DFT results

| Crystal | Space group | Case | experiment | Theory | Volume [Å³/atom] |
|---|---|---|---|---|---|
| FeAlCrO4 | Imma | - | - | DFT-HSE06 | 10.0 |
| CS2O3F2 | P3121 | - | - | r²SCAN+rVV10 | 13.3 |
| RbPb<sub>2</sub>F<sub>5</sub> | I4/mcm | - | - | r²SCAN+rVV10 | 18.3 |
| Ti<sub>2</sub>VO<sub>5</sub> | C2/c | - | - | r²SCAN+U | 10.7 |
| SrAu2Cd5 | Immm | - | - | DFT-r2SCAN | 23.6 |
| LaFe<sub>9</sub>Si<sub>4</sub> | I4/mcm | - | - | DFT-r2SCAN | 13.5 |
| Au<sub>2</sub>SiSe<sub>3</sub> | P2<sub>1</sub>/c | - | - | DFT-r2SCAN | 26.1 |
| Ca3Ag4Al5Si2 | Immm | - | - | DFT-r2SCAN | 19.6 |
| AlSiS | R-3m | - | - | r²SCAN+rVV10 | 21.4 |
| CuAlMo<sub>2</sub>O<sub>8</sub> | C2/c | - | - | DFT-r2SCAN | 10.3 |
| MgAlO(PO<sub>4</sub>) | P2<sub>1</sub>/c | - | - | r²SCAN+rVV10 | 12.3 |
| ThAl4C4 | I4/m | - | - | DFT-r2SCAN | 12.5 |
| CaSb2Te4 | P-1 | - | - | r²SCAN+rVV10 | 33.3 |
| CsCuO | I4/mmm | - | CsCuO (Ama2): volume = 25.60 Å³/atom (diffraction) | DFT-r2SCAN | 24.5 |
| Th<sub>2</sub>MgB<sub>10</sub> | Pbam | no spin | - | DFT-r2SCAN | 10.8 |
| V<sub>8</sub>MoCr<sub>2</sub> | C2/m | - | - | DFT-r2SCAN | 13.2 |
| Sr<sub>4</sub>HfO<sub>6</sub> | R-3c | - | - | DFT-r2SCAN | 15.7 |
| palladium phosphide sulfide | Pbcn | - | - | r²SCAN+rVV10 | 18.1 |
| chalcopyrite silver indium sulfide | - | - | volume = 24.16 Å³/atom (diffraction) | DFT-HSE06 | 24.8 |
| CuBe<sub>2</sub>GaSe<sub>4</sub> | I-4 | - | - | DFT-r2SCAN | 19.3 |
| Cs<sub>2</sub>Li<sub>2</sub>GeO<sub>4</sub> | P-1 | - | volume = 16.72 Å³/atom (diffraction) | DFT-r2SCAN | 16.7 |
| gadolinium vanadate | I4<sub>1</sub>/amd | - | volume = 13.63 Å³/atom (diffraction) | r²SCAN+U | 13.8 |
| α-TiAu | - | - | TiAu (Pm-3m): volume = 17.23 Å³/atom (diffraction) | DFT-r2SCAN | 16.8 |
| SrH<sub>2</sub>Cl<sub>4</sub> | Fddd | - | - | r²SCAN+rVV10 | 22.0 |